With DFT-PBEsol, we obtain for a (001) film of dilead trioxide (Pb2O3) (film thickness ~9 Å) an ionization energy of 5.15 eV.

With DFT-PBEsol, we obtain for the (110) surface of tetragonal sodium metagallate (NaGaO2) (space group I-42d, no. 122) (d_slab = 7.3 Å) an ionization energy of 5.73 eV.

Calculations on the (001) surface of cubic CoAsTe (space group P2_13, no. 198) (d_slab = 11.8 Å) with DFT (LDA) yield an ionization energy of 4.86 eV.

With MS0, we obtain for the (100) surface of monoclinic TaIrO4 (space group C2/m, no. 12) (d_slab = 11.9 Å) an ionization energy of 6.32 eV.

Calculations on the (11-20) surface of AgCl (space group R3m) (6.3 Å film) with DFT (r2SCAN) yield an ionization energy of 6.74 eV. When AgCl (Fm-3m) is measured, the ionisation energy is 6 eV (photoemission threshold).

With hybrid DFT (HSE06), we obtain for the (100) surface of tetragonal caesium silver bismuth chloride (Cs2AgBiCl6) (space group I4/m, no. 87) (d_slab = 7.5 Å) an ionization energy of 6.98 eV. As measured, Cs2AgBiCl6 (Fm-3m) has an ionisation energy of 6 eV (film, UPS).

With DFT (r2SCAN), we obtain for the (11-20) surface of trigonal SrAg2SeTe (space group P3m1, no. 156) (d_slab = 9.0 Å) an ionization energy of 4.55 eV.

Calculations on the (100) surface of orthorhombic Mg2CdS2Se (space group Cmc2_1, no. 36) (d_slab = 6.2 Å) with hybrid DFT (HSE06) yield an ionization energy of 6.70 eV.

Calculations on the (11-20) surface of CaZrP2 (space group R3m) (9.4 Å film) with optB86b-vdW yield an ionization energy of 4.10 eV.

With LDA+U, we obtain for a (100) film of Rb2NiH4 (about 9 Å thick (on the ordered crystal's own axes)) an ionization energy of 4.68 eV.

Calculations on a sheet of Sb2SeTe2 (space group P-1) (1 layer) with DFT (LDA) yield an ionization energy of 5.30 eV.

Calculations on the (010) surface of In2ZrF6 (space group C2/m) (15.5 Å film) with DFT-PBEsol yield an ionization energy of 6.23 eV.

With DFT (r2SCAN), we obtain for a sheet of Hf2S2SeTe (space group Pm) (2 layers) (remark: doubtful) an ionization energy of 5.25 eV.

Calculations on the (10-10) surface of trigonal LuAgTe2 (space group P-3m1, no. 164) (d_slab = 11.1 Å) with DFT (r2SCAN) yield an ionization energy of 5.26 eV.

With HISS+SOC, we obtain for the (010) surface of orthorhombic HgZn2Te3 (space group Imm2, no. 44) (d_slab = 13.2 Å) an ionization energy of 5.48 eV.

Calculations on the (010) surface of monoclinic Cd2ZnSeTe2 (space group Cm, no. 8) (d_slab = 6.6 Å) with DFT-PBEsol yield an ionization energy of 5.38 eV.

Calculations on the (11-20) surface of trigonal CaMg2AsSb (space group P3m1, no. 156) (d_slab = 6.7 Å) with r2SCAN+rVV10 yield an ionization energy of 4.67 eV.

Calculations on the (010) surface of monoclinic Pb3SnSe4 (space group C2/m, no. 12) (d_slab = 10.7 Å) with DFT (r2SCAN) yield an ionization energy of 4.36 eV.

Calculations on the (010) surface of monoclinic Cs2Cd2SPo2 (space group C2/m, no. 12) (d_slab = 7.1 Å) with DFT-PBEsol yield an ionization energy of 4.32 eV.

Calculations on a sheet of Mg2Al2S3Te2 (space group P-3m1) (1 layer) with rVV10 yield an ionization energy of 5.40 eV.

Calculations on a sheet of rhombohedral Pt3PdS8 (space group R-3m, no. 166) (1L) with DFT (LDA) yield an ionization energy of 6.51 eV.

With DFT-PBEsol, we obtain for the (100) surface of Ga3Al2Sb5 (space group C2) (14.5 Å film) an ionization energy of 4.81 eV.

Calculations on the (110) surface of tetragonal GeSi3 (space group I-42d, no. 122) (H-passivated thin film, t = 11.6 Å) with DFT-PBEsol yield an ionization energy of 4.54 eV.

Calculations on a (110) film of Al2SbBi (≈9 Å thick, Bi → P substitution at the outermost Bi sites) with DFT (r2SCAN) yield an ionization energy of 5.06 eV.